Q: What does sX-LDA give for HfO₆SiSn₂ (R3) (ε_biax = -1% in the (0001) plane)?
A: The calculated electronic band gap is 2.20 eV.

Task: estimate the HSE06 hybrid DFT result for RbLiZnF6 (P312) (+1.5% uniaxial strain along [0001], other dimensions held).
Answer: calculated electronic band gap 0.00 eV

Q: What does PBEsol+DMFT give for B₂V₂Zr (I4/mmm)?
A: The calculated electronic band gap is 0.00 eV.

Q: What does HSE06 hybrid DFT give for ordered RbBr₀.₂I₀.₈ (I4/mmm)?
A: The calculated electronic band gap is 4.80 eV.

Task: estimate the rSCAN result for Cd2HgSTe2 (I-4m2).
Answer: calculated electronic band gap 0.33 eV

Q: What does HSE06 hybrid DFT give for wurtzite GaSb (P6₃mc)?
A: The calculated electronic band gap is 0.75 eV.
In the lab, GaSb (P63mc) shows a band gap of 0.84 eV (nanostructure, monochromated valence EELS onset).

Q: What does HSE06 hybrid DFT give for Pb₈SSe₃Te₄ (R3̄m)?
A: The calculated electronic band gap is 0.95 eV.

Q: What does HSE06 hybrid DFT give for Au₂CaGeSe₂Te₂ (C2) (keeping the Au₂CaSiSe₂Te₂ lattice)?
A: The calculated electronic band gap is 0.22 eV.

Task: estimate the HSE06 hybrid DFT result for ordered In₀.₆Ga₀.₄N (Imm2).
Answer: calculated electronic band gap 1.17 eV

Q: What does HSE06+D3 give for Br₅HfIRu (Cm)?
A: The calculated electronic band gap is 2.91 eV.

Task: estimate the HSE06 hybrid DFT result for Ag3C3N3Te2S (Cm).
Answer: calculated electronic band gap 2.96 eV

Q: What does HSE06 hybrid DFT give for HgS₂Se₂Zn₃ (Amm2)?
A: The calculated electronic band gap is 1.58 eV.

Q: What does HSE06 hybrid DFT give for CSi₇ (P4̄m2) (ε_biax = +1% in the (001) plane) (remark: doubtful)?
A: The calculated electronic band gap is 0.36 eV.

Q: What does HISS+SOC give for Al₃PtRhRu (Amm2)?
A: The calculated electronic band gap is 0.00 eV.

Q: What does HSE06@PBE give for calcite-type BGaO₃ (R3̄c) (+1.6% strain along the [0001] axis, no transverse cell relaxation)?
A: The calculated electronic band gap is 5.84 eV.

Task: estimate the PBE0+SOC result for Ca2TeI2 (R-3m).
Answer: calculated electronic band gap 3.83 eV